Calculated properties

Calculations on HfIr in P4/mmm with MACE-MPA-0 (machine-learned potential) yield an atomic volume of 17.4 Å^3/atom.

Calculations on LuTe in P-6m2 with HSE06 yield an atomic volume of 27.8 Å^3/atom. When LuTe (Fm-3m) is measured, the volume is 26.48 Å³/atom (diffraction).

With r²SCAN, we obtain for Ga5AlN3P3 in P3m1 an atomic volume of 15.4 Å^3/atom.

Calculations on ordered Zr<sub>0.75</sub>Ti<sub>0.25</sub>O<sub>2</sub> in Pmm2 with PBEsol yield an atomic volume of 10.8 Å^3/atom.

Calculations on MnIr2Al in P4/mmm with PBEsol yield an atomic volume of 13.4 Å^3/atom.

With HSE06, we obtain for Cs3MoO3H3 in R3 (-1% uniaxial strain along [1-100]) an atomic volume of 20.7 Å^3/atom.

With PET-MAD-S 1.6 (machine-learned potential), we obtain for CsNaCd<sub>2</sub>Sb<sub>2</sub> in P-3m1 an atomic volume of 32.6 Å^3/atom.

Calculations on perovskite KTaO<sub>3</sub> (-2% (110) biaxial strain) with HSE06 yield an atomic volume of 12.3 Å^3/atom. In the lab, unstrained KTaO3 (Pm-3m) shows a volume of 12.69 Å³/atom (298 K, diffraction).

Calculations on Mn<sub>3</sub>Si<sub>2</sub>Te<sub>6</sub> in P-31c (at p = 3 GPa) with MACE-MPA-0 (machine-learned potential) (remark: not the ground state; doubtful: it relaxed to a cell whose proportions differ from the given one's by over 8%) yield an atomic volume of 25.9 Å^3/atom.

With PET-OMat-S (machine-learned potential), we obtain for Co<sub>3</sub>CuAl<sub>4</sub> in P2/m (+1.2% [001] uniaxial strain) an atomic volume of 12.3 Å^3/atom.

With BEEF-vdW, we obtain for C<sub>2</sub>H<sub>6</sub>N<sub>4</sub>Se<sub>2</sub> in P2<sub>1</sub>/c (at p = 3 GPa) an atomic volume of 10.7 Å^3/atom.

With r²SCAN, we obtain for Hf<sub>3</sub>V<sub>2</sub>C<sub>4</sub>N in R3m an atomic volume of 11.0 Å^3/atom.

Calculations on VIr<sub>4</sub>Ni<sub>3</sub> in I4/mmm with PBEsol yield an atomic volume of 12.6 Å^3/atom.

With HSE06, we obtain for Ti<sub>5</sub>WMn<sub>4</sub> in P4/mmm (at p = 12 GPa) an atomic volume of 12.8 Å^3/atom.

Calculations on CaZnGe in P63/mmc with optB86b-vdW yield an atomic volume of 21.5 Å^3/atom.

Calculations on Mo₂ReS₄Se₂ in Cm (under biaxial strain of -1.5% in the (001) plane) with rev-vdW-DF2 yield an atomic volume of 18.1 Å^3/atom.

With rVV10, we obtain for C<sub>3</sub>H<sub>6</sub>N<sub>8</sub> in P-1 (at p = 0.5 GPa) an atomic volume of 8.3 Å^3/atom. In experiments on C3H6N8 (P-1) at ambient pressure, the volume is 8.57 Å³/atom (150 K, diffraction).

With r²SCAN, we obtain for TaPt3 in Pm-3m (+1% biaxial strain in the (110) plane) an atomic volume of 15.8 Å^3/atom. Experimentally, unstrained TaPt3 (Pmmn) has a volume of 15.39 Å³/atom (diffraction).

Calculations on V2NiAl2B2 in Cmmm with r²SCAN yield an atomic volume of 10.6 Å^3/atom.

With PET-OMAD-S (machine-learned potential), we obtain for TiS in P-6m2 (+2.4% biaxial strain in the (11-20) plane) an atomic volume of 14.8 Å^3/atom. As measured, unstrained TiS (R-3m) has a volume of 14.86 Å³/atom (diffraction).

Calculations on Cd<sub>4</sub>Hf<sub>3</sub>SnO<sub>12</sub> in P-1 (-3% [001] uniaxial strain) with r²SCAN yield an atomic volume of 12.2 Å^3/atom.

With r²SCAN, we obtain for In2Au2Sn in P3m1 an atomic volume of 24.4 Å^3/atom.

With PET-OMAD-S (machine-learned potential), we obtain for Ru<sub>2</sub>Al<sub>3</sub> in I4/mmm (-1% (001) biaxial strain) an atomic volume of 13.3 Å^3/atom.

Calculations on Ga<sub>4</sub>SbSe<sub>3</sub> in I4/mmm with PBEsol yield an atomic volume of 20.8 Å^3/atom.